DFT results

At the DFT-HSE06 level, LiGaSiAs2Te (space group Cc, monoclinic) shows a calculated band gap of 2.00 eV.
At the DD-RSH-CAM with spin-orbit coupling level, SrYAlTiO6 (space group R3, rhombohedral) shows a calculated band gap of 6.21 eV.
According to DFT-r2SCAN, V3BN (space group Cmcm) has a calculated band gap of 0.00 eV.
At the DFT-r2SCAN level, stannite-type silver zinc tin sulfide shows a calculated band gap of 0.67 eV.
At the DFT-r2SCAN level, SrBrCl (space group Pnma) shows a calculated band gap of 5.24 eV.
According to DFT-HSE06, beta-magnesium molybdate (space group C2/m, monoclinic) has a calculated band gap of 5.20 eV. Experimentally, it has a band gap of 4.97 eV (single crystal, optical absorption edge).
At the DFT-HSE06 level, GeNbCl5F3 (space group P-1, triclinic) shows a calculated band gap of 2.33 eV.
According to DFT-r2SCAN, ThV4O12 (space group Pbcn, orthorhombic) has a calculated band gap of 3.07 eV.
According to DFT-r2SCAN, ScHS (space group I4_1md, tetragonal) has a calculated band gap of 2.24 eV.
At the DFT-r2SCAN level, bismuth zinc titanate (space group Pc, monoclinic) shows a calculated band gap of 2.60 eV.
According to G0W0 with spin-orbit coupling, HgGe3Si4As2 (space group C2, monoclinic) has a calculated band gap of 1.19 eV.
According to DFT-HSE06, InGe3Te (space group R-3m) has a calculated band gap of 0.41 eV.
At the DD-RSH-CAM with spin-orbit coupling level, zirconium selenite (space group R-3, rhombohedral) shows a calculated band gap of 6.73 eV.
At the DFT-HSE06 level, ZnBe15O16 (space group P3m1, trigonal) shows a calculated band gap of 3.69 eV.
At the DFT-HSE06 level, KBaTlGe (space group F-43m) shows a calculated band gap of 0.00 eV.
According to r2SCANh, titanium dioxide-OI has a calculated band gap of 3.37 eV. In the lab, it shows a band gap of 3.23 eV (brookite).
At the r2SCAN+U level, Cu8ZnCoTa6O24 (space group R-3, rhombohedral) shows a calculated band gap of 1.22 eV.
At the DFT-HSE06 level, Cu2SiTe3 (space group Pnma) shows a calculated band gap of 1.25 eV.
At the DFT-HSE06 level, strontium peroxide (space group I4/mmm, tetragonal) shows a calculated band gap of 4.68 eV.
According to DFT-HSE06, Sr3BP3 (space group P6_3/m, hexagonal) has a calculated band gap of 1.90 eV.
According to DFT-HSE06, La3Au3Bi4 (space group I-43d, cubic) has a calculated band gap of 0.75 eV.
At the DFT-HSE06 level, Sn2TeS3Cl2 (space group P1, triclinic) shows a calculated band gap of 0.31 eV.
At the DFT-HSE06 level, Gd2GeO5 (space group P2_1/c, monoclinic) shows a calculated band gap of 5.63 eV.
At the an optimally tuned hybrid with spin-orbit coupling level, PtHfO4 (space group Cmmm) shows a calculated band gap of 2.42 eV.